alpha-quartz SiO2 (P3121), +2% biaxial strain in the (0001) plane, other dimensions held / LDA (remark: doubtful) / hole effective mass (harmonic mean over directions) 3.711 m₀
zinc-blende GaP (F-43m), at 4 GPa / PBEsol / hole effective mass (harmonic mean over directions) 0.220 m₀ / G_Hill 54.93 GPa / E_Hill 139.8 GPa / second-order elastic constant C11 152.3 GPa / second-order elastic constant C12 77.50 GPa; vs experimental value: GaP (F-43m) at ambient pressure: shear modulus = 55.3 GPa (isotropic average of measured elastic constants), Young's modulus = 140 GPa, C11 = 140.5 GPa (298 K); GaP (zincblende, F-43m): C12 = 62.53 GPa (single crystal, 300 K, n-type, 1-8e16 cm-3); GaP (zincblende, F-43m) at ambient pressure: hole mass = 0.5 m_e (300 K)
AlN, at 3 GPa / mBJ / hole effective mass (harmonic mean over directions) 0.758 m₀
KNa2CuO2 (I4mm), at 12 GPa / LDA (remark: doubtful) / hole effective mass (harmonic mean over directions) 2.138 m₀